Crystal & Symmetry & System & Functional & Remark & Highest zone-center phonon [cm-1] & observed \\
\hline
cubic AsB & - & (001) biaxial strain, ε = -1.6% & RPBE & without LO-TO splitting & 685 & unstrained AsB (zinc blende, F-43m): highest zone-centre phonon 697.7 cm⁻¹ (single crystal, Raman spectroscopy) \\
Rb4SnS4 & P-43m & - & PET-MAD-S 1.6 (machine-learned potential) & without LO-TO splitting & 326 & - \\
CrN$_2$Ti & P4/mmm & - & SevenNet-l3i5 (machine-learned potential) & without LO-TO splitting & 445 & - \\
FePdPt$_2$ & Pmmm & - & PBEsol & without LO-TO splitting & 218 & - \\
In4Al4P4Sb3As & R3m & +0.5% biaxial strain in the (0001) plane & PBE & without LO-TO splitting & 404 & - \\
CsORb & F$\bar{4}$3m & (001) biaxial strain, ε = -0.5% & PBEsol & without LO-TO splitting & 159 & - \\
Al$_2$Mg & Fd$\bar{3}$m & - & MEAM (force field) & without LO-TO splitting & 413 & - \\
MgN$_2$Pb & P3m1 & under an applied pressure of 12 GPa & PBEsol & without LO-TO splitting & 621 & - \\
HfTi2C3 & P-3m1 & - & MACE-MPA-0 (machine-learned potential) & without LO-TO splitting & 644 & - \\
HfSeTe & - & atomically thin sheet, biaxially strained in plane by +0.75% & MACE-MPA-0 (machine-learned potential) & without LO-TO splitting & 193 & - \\
GaAlAs2 & P3m1 & - & GFN1-xTB (tight binding) & without LO-TO splitting & 321 & - \\
O$_6$ScSrTaZn & F$\bar{4}$3m & - & MACE-MPA-0 (machine-learned potential) & without LO-TO splitting & 859 & - \\